According to r2SCAN meta-GGA, TiNb3CN3 in R3m (-3% biaxial strain in the (10-10) plane) has an a-axis lattice constant of 3.142 Å, a cell length c of 29.55 Å, a ρ of 7.719 g/cm3, a mean nearest-neighbour distance of 2.128 Å, a minimum distance from Ti to its nearest neighbors of 2.061 Å and a maximum first-shell bond length around titanium of 2.228 Å.

At the OFR2 level, SnZn₃ in Pm3̄m, cubic shows an average volume per atom of 17.3 Å³ per atom.

According to GGA-PBEsol, Cl₆CuMnRb₂ in P3̄m1, trigonal has a net spin moment of 0.40 μ_B/atom.

According to MACE-MPA-0 (machine-learned potential), FeIrZn₆ in Pmm2, orthorhombic (remark: not the ground state) has an average volume per atom of 13.8 Å³ per atom.

At the SevenNet-0+D3(BJ) (machine-learned potential) level, C₇H₃ClN₂O₂ in P1̄, triclinic (external pressure of 3 GPa) shows an average volume per atom of 10.3 Å³ per atom. Experiment gives C7H3ClN2O2 (P-1) at ambient pressure a volume of 12.91 Å³/atom (294 K, diffraction).

According to GGA-PBEsol, AgAlPtTi in I4̄m2, tetragonal (in the TiCoPtAl lattice) has a density of states N(E) averaged over approximately E_F ± 0.2 eV of 0.401 states/eV per atom and an average band velocity magnitude at E_F of 2.383 10⁵ m/s.

According to HSE06 hybrid DFT, AsLi₂PSr in I4mm, tetragonal has a computed energy gap of 0.43 eV.

At the HSEsol level, TaW2SiMo2 in I4/mmm shows a density of states N(E) averaged over approximately E_F ± 0.4 eV of 0.535 states/eV per atom.

At the MACE-MPA-0 (machine-learned potential) level, Ir₃MoPt₂ in C2/m, monoclinic shows an enthalpy of formation of -0.09 eV per atom.

According to GGA-PBEsol, Fe₈MnPdPt₂ in Amm2, orthorhombic (remark: not the ground state; without LO-TO splitting) has a highest optical phonon frequency at Γ of 290 cm-1.

According to HSE06 hybrid DFT, La₂Sn₃Zn₅ in P4̄m2, tetragonal (remark: without LO-TO splitting) has a highest optical phonon frequency at Γ of 204 cm-1.

According to MACE-MPA-0 (machine-learned potential), ThTlCuSe3 in Cmcm has an enthalpy of formation of -1.08 eV per atom.

According to PET-OMat-S (machine-learned potential), BiGeScSe₂Y₃ in Pm, monoclinic (remark: without LO-TO splitting) has a highest optical phonon frequency at Γ of 216 cm-1.

At the GGA-PBEsol level, MgMnIrPt in F-43m (remark: not the ground state) shows an enthalpy of formation of -0.31 eV per atom.

At the GGA-PBEsol level, CdHg₂S₂Se in R3m, rhombohedral (-2.25% biaxial (0001) strain at constant perpendicular cell length) shows an E(ε) − E(0) of 11.80 meV/atom and a mean in-plane normal stress in the tension-positive convention of -3.191 GPa.

According to GGA-PBEsol, Hg₄MgS₃Se₂ in R3m, rhombohedral has an average volume per atom of 26.1 Å³ per atom.